How well do first-principles methods describe cubic LaAlO3?

Lattice constant a. Experiment gives 3.807 Å (cubic), 3.79 Å (E2_1 (perovskite type)) and 3.791 Å (cubic perovskite). Calculations give 3.812 Å with PBE, 3.771 Å with PBEsol, 3.744 Å with LDA, 3.776 Å with HSE06 and 3.784 Å with r²SCAN.

Volume. Experiment gives 11.11 Å³/atom (diffraction) and 11.08 Å³/atom (diffraction). Calculations give 10.89 Å³/atom with optB86b-vdW, 10.84 Å³/atom with PBE+D4+SOC, 11.08 Å³/atom with PBE, 10.5 Å³/atom with LDA, 10.92 Å³/atom with PET-OMAD-S (machine-learned potential), 10.88 Å³/atom with revTPSS, 10.77 Å³/atom with HSE06, 11.28 Å³/atom with RPBE, 11.06 Å³/atom with RPBE+D3, 11.1 Å³/atom with MACE-MPA-0 (machine-learned potential), 11.07 Å³/atom with SevenNet-0 (machine-learned potential), 10.86 Å³/atom with r²SCAN, 10.6 Å³/atom with PBEsol+D4 and 10.73 Å³/atom with PBEsol.